DFT results

compound & symmetry & case & experiment & functional & result \\
\hline
GeSiTe3 & C2 & temperature: 300 & - & r2SCAN+rVV10 & κ$_{L}$ along c at 300 K (r2SCAN-BTE) 0.53 W/mK \\
hexagonal HfBe$_{2}$ & P6$_{3}$/mmc & - & - & r²SCAN & E$_{f}$ -0.20 eV per atom \\
trigonal Cd$_{4}$AsI$_{5}$ & P3m1 & - & - & r2SCAN+rVV10 & shear elastic modulus 7 GPa; Young's modulus 18 GPa \\
ZnCoMn5N7 & Cm & (100) surface & - & r²SCAN & surface energy 1.27 J/m^2 \\
K4Sr3Bi(CO3)4SeF3 & Pmm2 & (010) surface & - & r2SCAN+rVV10 & surface energy 0.15 J/m^2 \\
Ba4YBi2TaO12 & Cm & - & - & r²SCAN & mass per unit volume 7.51 g cm⁻³; energy relative to competing phases 9 meV/atom; crystal binding energy relative to isolated atoms 5.67 eV per atom \\
cubic Mn$_{3}$Fe & Pm$\bar{3}$n & - & - & r²SCAN & bulk modulus K 77 GPa \\
trigonal SrAl$_{2}$C$_{2}$ & P$\bar{3}$m1 & carriers: electrons & - & a model fitted to full electron-phonon transport (PBEsol, on bands fitted to HSE06's) & peak thermoelectric power factor for electron doping 22 μW/(cm K²) \\
tetragonal ytterbium vanadate & I4$_{1}$/amd & - & optical gap 3.79 eV (at an unstated temperature, by optical absorption, on a single crystal) & HSE06 & computed bandgap 4.49 eV \\
SiSF8 & R3m & - & - & BSE on r2SCAN & S K-edge linear dichroism 2.08 Mb; BSE core-exciton binding energy of the first S K-edge peak 8.1 eV \\
hexagonal germanium(II) telluride & P6$_{3}$mc & - & - & r2SCAN+D4 & net magnetic moment μ 0.00 μB/atom \\
orthorhombic Li$_{2}$BaIr & Cmcm & start: r²SCAN & - & G₀W₀@r2SCAN & G0W0 electron lifetime at 2 eV 3.4 fs; G0W0 electron inelastic mean free path at 2 eV 1.3 nm; G0W0 quasiparticle lifetime of holes 2 eV below the Fermi level 3.2 fs; G0W0 hole inelastic mean free path at 2 eV 0.4 nm; G0W0 electron inelastic mean free path at 5 eV 0.5 nm \\